Simulation summary

* Li3CuO2 (space group Ibam): DFT (r2SCAN) r2SCAN gap without the coupling 2.17 eV
* Cs2KCmF6 (space group P-1, no. 2): DFT (r2SCAN) quadrupole coupling size (K) 0.301 MHz, highest NQR line (K) 0.152 MHz
* PdBa2 (space group I4_1/amd, no. 141): DFT (r2SCAN) resistivity times mean free path along worst axis 50.3 ×10⁻¹⁶ Ω m²
* TiPaMnO6 (space group C2/c, no. 15): r2SCAN+U sizes of spin moments (with spin-orbit coupling, Mn) 3.41 μB, net spin moment (with spin-orbit coupling) 4.00 μB per formula unit
* Ni2ZrLaP2 (space group P-3m1, no. 164): DFT (r2SCAN) permittivity at 633 nm (ε1) 6.2, permittivity at 633 nm (ε2) 13
* Cs2HI (space group R-3m, no. 166): r2SCAN+rVV10 nearest neighbours (Cs–H) 3.27 Å, nearest neighbours (Cs–I) 3.77 Å
* Ga2Rh5NbY2 (space group P4/mbm, no. 127): DFT (r2SCAN) mean Bader charge (Y) 1.73 e, mean Bader charge (Nb) 1.35 e, mean Bader charge (Rh) -1.04 e, mean Bader charge (Ga) 0.19 e
* V2SmRb3O8 (space group P-3m1, no. 164): DFT (r2SCAN) distance to the next valence band 0.00 eV
* RuBi4Cl2 (space group I4/m): r2SCAN+rVV10 shifted to the HSE06 gap calculated onset above band gap 0.31 eV, onset of direct absorption at 10 per μm 1.80 eV, direct absorption at 589 nm 20 per μm, efficiency of an ideal solar cell 0.5 μm thick by direct absorption 24.9 %
* MnV5 (space group C2/m, no. 12): DFT (r2SCAN) resistivity times mean free path along worst axis 11.9 ×10⁻¹⁶ Ω m²
* SnGa3Ag2 (space group Cmcm, no. 63): DFT (r2SCAN) reflectance (450 nm) 79 %, reflectance (550 nm) 81 %, reflectance (633 nm) 80 %, reflectance (650 nm) 80 %
* Nb2Ba4TeO12 (space group R3m, no. 160): DFT (r2SCAN) field gradient Vzz (Te) 7.94 ×10²¹ V/m², field gradient's asymmetry (Te) 0.00
* AlCe2Ge6 (space group C2/m, no. 12): DFT (r2SCAN) mean Bader basin volume (Ce) 21.6 Å³, mean Bader basin volume (Al) 8.9 Å³, mean Bader basin volume (Ge) 23.4 Å³
* YSe3 (space group C2, no. 5): r2SCAN+rVV10 shifted to the HSE06 gap refractive index at 589 nm (at 35° from c) 2.91, refractive index at 589 nm (at 36° from a) 3.40, refractive index at 589 nm (along b) 3.45
* Sn3AlIn2Au4 (space group P3m1, no. 156): DFT (r2SCAN) plasma frequency 5.42 eV, rms Fermi velocity 8.94 ×10⁵ m/s, resistivity times mean free path 16.1 ×10⁻¹⁶ Ω m², lowest plasma frequency 4.05 eV, highest plasma frequency 5.99 eV, resistivity times mean free path along best axis 13.2 ×10⁻¹⁶ Ω m²
* BaRuZnH6 (space group P312): r2SCAN shifted to the HSE06 gap refractive index at long wavelengths 2.22, electronic permittivity 4.94, refractive index at 589 nm 2.36, birefringence at long wavelengths 0.078, birefringence at 589 nm 0.114, onset of direct absorption at 1 per μm 2.55 eV
* Li4I2BrCl (space group Pmn21): r2SCAN+rVV10 distance to the next valence band 0.01 eV
* Sn2Ir (space group Fm-3m, no. 225): DFT (r2SCAN) permittivity at 633 nm (ε1) -2.5, permittivity at 633 nm (ε2) 11
* TeO2 (space group Pnma, no. 62): r2SCAN+rVV10 field gradient Vzz (Te) -62.1 ×10²¹ V/m², field gradient's asymmetry (Te) 0.33
* C12H10Br2O6 (space group P21/c): r2SCAN+rVV10 volume 11.3 Å³/atom [experiment: volume = 11.84 Å³/atom (150 K, diffraction)]
* Sc2AlSi2 (space group P4/mbm): DFT (r2SCAN) (remark: metallic, and in good metals electrons carry most of the heat) electronic thermal conductivity by Wiedemann Franz at 300 K 27 W/(m K), bulk over shear modulus 1.34, longitudinal sound speed 8.05 km/s, transverse sound speed 4.92 km/s, mean sound speed 5.44 km/s, Debye temperature 626 K, minimum lattice thermal conductivity 1.5 W/(m K)
* Pd3Zn3Si (space group R-3m): DFT (r2SCAN) formation energy -0.41 eV/atom
* Au2SbTe (space group R-3m): DFT (r2SCAN) (remark: metallic, and in good metals electrons carry most of the heat) bulk over shear modulus 4.13, longitudinal sound speed 3.25 km/s, transverse sound speed 1.39 km/s, mean sound speed 1.57 km/s, Debye temperature 163 K, minimum lattice thermal conductivity 0.41 W/(m K)
* MnAgCsCl4 (space group P2_1/m, no. 11): r2SCAN+U+rVV10 calculated least direct gap 3.49 eV
* TaRh2Pt (space group P4/mmm): DFT (r2SCAN) interband ε2 (3 eV) 37, interband ε2 (5 eV) 9.8
* AlAgScY (space group F-43m, no. 216): DFT (r2SCAN) shear modulus 35.6 GPa, Young's modulus 92.5 GPa, Poisson ratio 0.30, density 5.06 g/cm³, hydrostatic bulk modulus 76.3 GPa, universal anisotropy index 0.64
* Ca3Ga2Si4 (space group C2/m): DFT (r2SCAN) formation energy -0.47 eV/atom
* ZnPt12Pd3 (space group P4/mmm, no. 123): DFT (r2SCAN) shear modulus 66.9 GPa, Young's modulus 184 GPa, Poisson ratio 0.38, density 18.8 g/cm³, hydrostatic bulk modulus 246 GPa, universal anisotropy index 0.45
* CuErP2 (space group Pnma, no. 62): DFT (r2SCAN) bulk modulus 109 GPa
* Ca4Ag3CsF12 (space group Im-3, no. 204): r2SCAN shifted to the HSE06 gap onset of direct absorption at 10 per μm 7.68 eV, direct absorption at 589 nm 0.00 per μm, efficiency of an ideal solar cell 0.5 μm thick by direct absorption 0.0 %
* MgScS2 (space group R-3m): DFT (r2SCAN) permittivity at 633 nm (ε1) 2.1, permittivity at 633 nm (ε2) 1.2
* Tl2PbP2O7 (space group R32): DFT (r2SCAN) formation energy -1.91 eV/atom